Calculated properties

Compound, Space group, System, lab value, Theory, Result
Ba2SiS4, Ama2, -, -, TASK, hole conductivity effective mass (directional harmonic mean) 1.454 m₀
CaClI, "C2/m, No. 12", at 1.5 GPa, -, r2SCAN+D3(BJ), cell volume per atom 31.8 Å³/atom
AlTe, "R3̄m, No. 166", -0.75% (0001) biaxial strain, -, rev-vdW-DF2, strain energy 0.912 meV/atom; direction-averaged in-plane stress σip (positive for tension) -0.633 GPa
I₂K₄O, "I4/mmm, No. 139", -, -, DFT-PBEsol, density 2.972 g/cm3; average nearest-neighbor distance 2.863 angstrom; a 5.242 angstrom; unit-cell edge length c 17.33 angstrom; first-shell ⟨d⟩ at the K site 2.598 angstrom
ordered SiSe₀.₅S₁.₅, "P3̄m1, No. 164", -, -, rVV10, C33 36.83 GPa; C44 9.26 GPa; highest zone-center phonon frequency of the computed cell 515.8 cm-1; SiS₂–SiSe₂ mixing energy (P3̄m1 endmembers as reference) 12.39 meV/atom; Poisson's ratio (Hill) 0.239
HfN₄TaTi₂, "Pmmm, No. 47", -, -, hybrid DFT (HSE06), calculated band gap 0.00 eV
Ca₂EuGaZn₂, "I4/mmm, No. 139", -, -, DFT-PBEsol, formation energy -0.32 eV atom⁻¹
GeMoSi, "P3₂12, No. 153", at 6 GPa, -, hybrid DFT (HSE06), calculated band gap 0.49 eV
Hf₂Ir₃Mg, "P4/mmm, No. 123", at the lattice parameters of MgNb₂Ir₃, -, hybrid DFT (HSE06), DOS within ~0.2 eV of EF 0.340 states/eV per atom
Rb3OI, Pm-3m, -, -, DFT-PBEsol, conduction-band effective mass 0.27 m₀
ScIrGa2, Cmcm, at 4.5 GPa, -, DFT-PBEsol, lowest optical-branch frequency at the BZ center (negative for an imaginary mode) 60.40 cm-1
LiO, C2/m, -, LiO (P63/mmc): volume 8.47 Å³/atom (diffraction), PBEsol+D3, cell volume per atom 8.6 Å³/atom